First-principles data

crystal & space group & case & functional & remark & result & observed \\
\hline
AgTiZr & I4mm & - & r²SCAN+D3(BJ) & - & computed energy band gap 0.0 eV & - \\
Zr2CoSi2 & Immm & - & HSE06 & - & atomic volume 16 A^3/atom & - \\
Mg6In2C & P4/mmm & - & PBEsol & - & lowest Γ-point phonon frequency excluding acoustic modes (imaginary reported as negative) 76.04 cm-1; 300 K lattice-scattering resistivity in the basal plane 10.59 micro-ohm cm; e-ph resistivity at 300 K (I ∥ c) 24.11 micro-ohm cm; electron-phonon coupling strength λ 0.312; conduction-electron mean free path at 300 K 12.86 nm & - \\
SnHgCuAgTe$_4$ & I-4 & - & HSE06 & - & computed energy band gap 0.3 eV & - \\
TlTa$_2$ & I4/mmm & - & r2SCAN & - & ΔH$_f$ 0.3 eV per atom & - \\
Cd$_5$ZnMgTe$_7$ & Cm & - & r2SCAN & - & longitudinal sound velocity v$_l$ (polycrystalline) 3.364 km s⁻¹; polycrystalline transverse sound velocity 1.674 km s⁻¹; elastic-constant Debye temperature T$_D$ 172.6 K & - \\
LaGe$_5$ & Immm & (100)-plane biaxial strain: +1.5% & r2SCAN & without LO-TO splitting & ω$_{max}$(Γ) 213 cm-1 & - \\
VReB$_2$ & Amm2 & - & PBEsol & - & atomic volume 9 A^3/atom & - \\
Ni$_3$Na$_2$ & C2/m & - & PBEsol & - & cell parameter a 6.046 angstrom; b-axis length 9.214 angstrom; lattice constant c 3.958 angstrom; calculated density 4.426 g/cm³; mean nearest-neighbour (NN) spacing 2.534 angstrom; mean Ni–neighbor distance (4 nearest neighbors) 2.293 angstrom & - \\
AlAuS$_2$ & P2/c & +1.5% axial strain in the [001] direction & HSE06 & without LO-TO splitting & ω$_{max}$(Γ) 440 cm-1 & - \\
Ti3Ta2NbFe3Ru3 & Cmm2 & - & r2SCAN & - & calculated density 10.21 g/cm³; mean nearest-neighbour (NN) spacing 2.636 angstrom; cell parameter a 4.347 angstrom; b-axis length 13.04 angstrom; lattice constant c 6.137 angstrom; Fe-site bond length averaged over the 8 nearest neighbours 2.632 angstrom & - \\
In4AsSb3 & P-4m2 & - & PET-OMAD-S (machine-learned potential) & - & atomic volume 33 A^3/atom & - \\
Hg$_5$CdS$_4$Se$_2$ & P1 & - & rVV10 & - & longitudinal sound velocity v$_l$ (polycrystalline) 2.511 km s⁻¹; polycrystalline transverse sound velocity 1.364 km s⁻¹; elastic-constant Debye temperature T$_D$ 153.7 K & - \\
Sn$_2$Pb$_3$MgTe$_6$ & C2/m & - & PET-OMAD-S (machine-learned potential) & - & shear modulus (VRH average) 22.81 GPa; Hill-averaged Young's modulus 58.37 GPa; Voigt-Reuss-Hill Poisson ratio ν$_{VRH}$ 0.280; longitudinal sound velocity v$_l$ (polycrystalline) 3.200 km s⁻¹; polycrystalline transverse sound velocity 1.770 km s⁻¹; elastic-constant Debye temperature T$_D$ 186.2 K & - \\
Pb$_2$Si$_3$C$_4$Ge & I-4m2 & using the Sn$_2$Si$_3$C$_4$Ge cell parameters & revTPSS & - & DOS within ~0.2 eV of E$_F$ 0.119 states/eV per atom & - \\
MoCaO$_4$ & Cmcm & - & r2SCAN & - & atomic volume 15 A^3/atom & MoCaO4 (I41/a): volume 12.98 Å³/atom (diffraction) \\